Formula; Space group; Case; Theory; Remark; Result; experiment
SrSi6N8; Imm2; -; DFT (PBEsol); -; "length of lattice vector a 7.889 Å; length of lattice vector b 9.300 Å; c 4.813 Å; mass density 3.463 g/cm³; average nearest-neighbor distance 1.780 Å; smallest first-neighbour distance of nitrogen 1.682 Å"; a = 7.855, b = 9.26, c = 4.801 Å (single crystal, single-crystal X-ray diffraction, on the paper's own axes)
GeSi2; Imma; at 6 GPa; DFT (PBE); -; directionally averaged hole effective mass (harmonic mean) 0.196 m_0; -
SiWO5; Amm2; -; DFT (PBEsol); -; formation energy from the elements -2.13 eV/atom; -
In4AlP3As2; R3m; -2.4% biaxial strain parallel to (0001); DFT (PBE); -; "E_strained − E_unstrained 12.72 meV per atom; ⟨σ∥⟩ (tension positive) -3.301 GPa"; -
hexagonal ZnTe; P6_3mc; +1.6% biaxial strain parallel to (0001); GLLB-SC; -; calculated E_gap 1.67 eV; ZnTe (P63mc): band gap = 2.3 eV (nanostructure, micro-photoluminescence of single nanowires at room temperature)
ordered AlAs0.2Sb0.8; Imm2; -; SevenNet-0+D3(BJ) (machine-learned potential); without LO-TO splitting; highest optical phonon frequency at Γ 314 1/cm; -
ScAl3O6; R3; +3.6% [0001] uniaxial strain; rigid-ion Morse (force field); -; softest optical mode frequency at q = 0 (negative if unstable) 210.6 1/cm; -
ferroelectric NaNO2; -; +1.6% [010] uniaxial strain; DFT (PBE); -; softest optical mode frequency at q = 0 (negative if unstable) 124.0 1/cm; -